Simulation summary

trigonal Sr4B2O6BrCl (#156) by r2SCAN meta-GGA -> calculated Eg^dir 3.736 eV
monoclinic AuBO2 (#9), in the unit cell of AgBO2 by M11 -> calculated Eg^dir 7.065 eV
tetragonal ordered Mg0.5Cd0.5Te (#115), (001)-plane biaxial strain: +2.4% by LAK -> calculated Eg^dir 1.864 eV
hexagonal BiLi3 (#194), in the unit cell of Li3Sb by HSE06 hybrid DFT -> calculated Eg^dir 1.656 eV
monoclinic Si (#12) by HSE06 hybrid DFT -> calculated Eg^dir 1.135 eV; vs experiment: Si (Fd-3m): smallest direct gap = 3.3 eV (approximate direct optical transition threshold)
rhombohedral GaSb (#166), -2% axial strain in the [0001] direction by r2SCAN+D3(BJ) -> calculated Eg^dir 0.510 eV; vs experiment: unstrained GaSb (zinc blende, F-43m): band gap = 0.81 eV (0 K, temperature-dependent photoluminescence)
tetragonal Cu2MgGeTe4 (#121), at 8 GPa by HSE06 hybrid DFT -> calculated Eg^dir 1.274 eV
orthorhombic AgLiTe (#67) by HSE06 hybrid DFT -> calculated Eg^dir 3.130 eV
tetragonal Ga5N2As3 (#119) by HSE06 hybrid DFT -> calculated Eg^dir 0.770 eV
orthorhombic HfZnCu2S2Te2 (#42), at 4 GPa by HISS -> calculated Eg^dir 1.752 eV
rhombohedral AlLuY2S6 (#146) by DFT-LDA -> calculated Eg^dir 2.301 eV
orthorhombic ordered Ga0.8Al0.2As (#44) by HSE06 hybrid DFT -> calculated Eg^dir 1.623 eV; vs experiment: Ga0.8Al0.2As (alloy, F-43m): band gap = 1.7 eV (film, host layers of quantum well solar cell)
trigonal AlGa2PSb2 (#156), (10-10)-plane biaxial strain: +2% by HISS (remark: doubtful) -> calculated Eg^dir 0.224 eV
BaHfV2O8 (P-3m1) by HSE06 hybrid DFT -> calculated Eg^dir 4.723 eV
monoclinic Cu2B2S3Se (#5), (001)-plane biaxial strain: -2% by PBEsol+D3(BJ) -> calculated Eg^dir 1.606 eV
Al3P2As (P-4m2), at 2 GPa by SCAN -> calculated Eg^dir 1.701 eV
KAgCdSeS (P-1) by SOGGA -> calculated Eg^dir 2.178 eV
SrZrP2O8 (P-3) by HISS+SOC -> calculated Eg^dir 6.555 eV, harmonic mean of the directional hole effective masses 2.148 m₀, G_VRH 43.86 GPa, Young's modulus (Voigt–Reuss–Hill average) 110.3 GPa, elastic tensor component C11 181.1 GPa, elastic tensor component C12 91.24 GPa
wurtzite InAs (P63mc), +2% uniaxial strain along [11-20], other dimensions held by HSE06 hybrid DFT -> calculated Eg^dir 0.300 eV, E(ε) − E(0) 3.535 meV per atom, uniaxial stress σ (positive in tension) 2.108 GPa; vs experiment: InAs (wurtzite, P63mc): band gap = 0.44 eV (nanostructure, 300 K, polarized photocurrent spectroscopy)
rhombohedral MgLiSeI (#160) by HSE06 hybrid DFT -> calculated Eg^dir 3.981 eV, harmonic mean of the directional hole effective masses 0.662 m₀
tetragonal In2MgGeN4 (#121) by HISS+SOC -> calculated Eg^dir 2.672 eV
monoclinic La3NOS2 (#12), +0.75% [100]/[010] shear strain by r2SCAN+D4 -> calculated Eg^dir 2.280 eV
tetragonal Cu5LaF8 (#119) by HSE06 hybrid DFT -> calculated Eg^dir 3.078 eV
tetragonal InP (#136) by QSGW -> calculated Eg^dir 1.488 eV; vs experiment: InP (zincblende, F-43m): band gap = 1.29 eV (300 K)
monoclinic MgSbO2F (#11) by HSE06 hybrid DFT -> calculated Eg^dir 4.769 eV
trigonal Zn3Mg3S2Te4 (#156) by DFT (PBEsol) -> calculated Eg^dir 0.544 eV
trigonal Na3Cl2Br (#164) by r2SCAN0 -> calculated Eg^dir 6.650 eV
rhombohedral ordered Ga0.5Al0.5Sb (#160) by HSE12s -> calculated Eg^dir 1.267 eV
orthorhombic HfAg2SeTe2 (#36) by HSE06 hybrid DFT -> calculated Eg^dir 0.766 eV, harmonic mean of the directional hole effective masses 0.239 m₀
AgPbIrH6 (P3m1) by HSE06 hybrid DFT -> calculated Eg^dir 3.293 eV
monoclinic Bi2RbNaS4 (#5) by r2SCAN meta-GGA -> calculated Eg^dir 1.897 eV
monoclinic Pb4SnSeTe4 (#12) by HSE06 hybrid DFT -> calculated Eg^dir 0.806 eV